Calculated properties

In6Mg5 (P-1) | DFT (r2SCAN) | volume: 23.9 Å³ per atom
Ga2Au2HfLa (P-6m2) | DFT (r2SCAN) | volume: 20.9 Å³ per atom
EuSrN4 (C2) | DFT (r2SCAN) | volume: 14.5 Å³ per atom
ZnAu2Cu (I-4m2) | DFT (r2SCAN) | volume: 15.1 Å³ per atom
Fe2PuI8 (C2/m) | r2SCAN+U+rVV10 | volume: 39.8 Å³ per atom
La2CoSi2 (C2/m) | DFT (r2SCAN) | volume: 22.2 Å³ per atom
BaCu(CO3)F2 (P63/m) | DFT (r2SCAN) | volume: 12.4 Å³ per atom; vs observed: BaCu(CO3)F2 (Pbcm): volume = 12.48 Å³/atom (diffraction)
C12H12N2OS (P21) | r2SCAN+rVV10 | volume: 9.5 Å³ per atom
Mn4Ca4O11 (P21) | r2SCAN+U | volume: 11.2 Å³ per atom
SnAg2Y (Pmmn) | DFT (r2SCAN) | volume: 22.1 Å³ per atom
Hg3Rb4Cl10 (I4/mmm) | r2SCAN+rVV10 | volume: 29.9 Å³ per atom
MnRbCs2O4 (Imm2) | r2SCAN+U | volume: 22.7 Å³ per atom
AgSbSe2 (Pnma) | r2SCAN+rVV10 | volume: 26.4 Å³ per atom
AlGa2AuLa (Imm2) | DFT (r2SCAN) | volume: 20.5 Å³ per atom
C10H14ClN3O2 (Cc) | r2SCAN+rVV10 | volume: 9.1 Å³ per atom
C7H8N4 (P21212) | r2SCAN+rVV10 | volume: 8.9 Å³ per atom; vs observed: volume = 9.73 Å³/atom (293 K, diffraction)
AgBrF3 (P1) | r2SCAN+rVV10 | volume: 17.6 Å³ per atom
Cu2SrSe2 (Pnma) | DFT (r2SCAN) | volume: 20.4 Å³ per atom
Pt9Na3B5 (Cmcm) | DFT (r2SCAN) | volume: 14.2 Å³ per atom; vs observed: volume = 13.97 Å³/atom (diffraction)
TiMn7Ca7SrO23 (P1) | r2SCAN+U | volume: 11.0 Å³ per atom
Ba2MgPd3Sn4 (P-4m2) | DFT (r2SCAN) | volume: 25.4 Å³ per atom
Hf3TiPd12 (P4/mmm) | DFT (r2SCAN) | volume: 15.5 Å³ per atom
GaTi2Ge3 (Amm2) | DFT (r2SCAN) | volume: 15.9 Å³ per atom
Pt3MgY2Ge4 (P-4m2) | DFT (r2SCAN) | volume: 18.7 Å³ per atom